DFT results

Calculations on Bi3InS3Se3 (R3m) with PBE+D3(BJ) yield a unit-cell edge length a of 4.035 angstrom, a cell length c of 55.34 angstrom, a volumetric mass density of 6.863 g/cc, a mean nearest-neighbor separation of 2.788 angstrom, a d_min(Bi–first shell) of 2.733 angstrom and a longest center-to-vertex distance in the Bi coordination polyhedron of 3.063 angstrom. With DFT-PBEsol, we obtain for Ruddlesden–Popper Sr4Ti3O10 (-1.6% uniaxial deformation along [100]) a cell length c of 28.15 angstrom, a volumetric mass density of 5.157 g/cc, a mean nearest-neighbor separation of 2.092 angstrom, a d_min(O–first shell) of 1.915 angstrom, a longest center-to-vertex distance in the O coordination polyhedron of 1.990 angstrom and a mean transverse normal strain of 0.380 %. In the lab, unstrained Sr4Ti3O10 (Ruddlesden-Popper, I4/mmm) shows a = 3.9, c = 28.1 Å. With PW91, we obtain for Ni2GaBi (Pmn21) (-1.5% uniaxial deformation along [001]) an average DOS within approximately ±0.2 eV of the Fermi level of 0.607 states/eV per atom. Calculations on Ge3Si (P-6m2) (+1% uniaxial strain along [0001]) with GW (G0W0@PBE) (remark: doubtful: the step to a band edge, which was taken from another method's bands, may not hold here) yield a theoretical E_g of 0.54 eV. Calculations on CoSe (Fm-3m) (P = 3 GPa) with SevenNet-0 (machine-learned potential) yield an arithmetic mean of the Voigt and Reuss shear moduli of 15.58 GPa, a VRH Young's modulus of 43.98 GPa, an elastic modulus C11 of 167.1 GPa, an elastic modulus C12 of 40.12 GPa, an elastic modulus C44 of 2.59 GPa and an isotropic Poisson ratio (VRH) of 0.411. With DFT-PBE, we obtain for CuTa3O8 (Pmmn) a theoretical E_g of 0.37 eV. With DFT-PBEsol, we obtain for LaScO3 (P3m1) (constrained to the LaLuO3 lattice) a theoretical lowest direct bandgap of 3.631 eV. Experimentally, unstrained LaScO3 (Pnma) has a band gap of 6.0 eV (onset of optical conductivity). With PET-OMat-S (machine-learned potential), we obtain for Fe6PdSn4 (R-3m) (remark: without LO-TO splitting) a highest phonon wavenumber at q = 0 (without LO–TO splitting) of 243 cm^-1. With DFT-PBEsol, we obtain for MgZn5S6 (Pmm2) a bulk modulus of 75 GPa. With DFT-PBEsol, we obtain for WTeMo2O12 (P4) a volume per atom of 13.2 Å³ per atom. Calculations on HfTiO4 (P21) with PBEsol+U yield a theoretical E_g of 3.03 eV. In experiments on HfTiO4 (orthorhombic, Pbcn), the optical gap is 3.42 eV (film, annealed, indirect allowed transition, XPS Hf:Ti 0.38:0.62, optical absorption). Calculations on a sheet of HfMoS4 (+2.25% biaxial strain in its plane) with PBE+SOC yield an average DOS within approximately ±0.2 eV of the Fermi level of 0.594 states/eV per atom, an E(ε) − E(0) of 13.42 meV per atom and an average in-plane stress σ_2D (+ tensile, − compressive) of 2.717 N/m. With SevenNet-0 (machine-learned potential), we obtain for Pb2HfSnO6 (Pmm2) a wavenumber of the lowest-lying optical phonon at the Brillouin zone centre (negative if imaginary) of -55.32 cm^-1. With WC, we obtain for Nb2RuCo3 (P63/mmc) a net magnetization of 0.25 μB/atom. With PBE+D3(BJ), we obtain for BiSbTe3 (Cm) (P = 1 GPa) a longest center-to-vertex distance in the Sb coordination polyhedron of 3.268 angstrom and a dilatation ΔV/V of -2.903 %. Calculations on K5Sr2Bi3 (I4/mmm) with DFT-PBE yield a volume per atom of 44.9 Å³ per atom.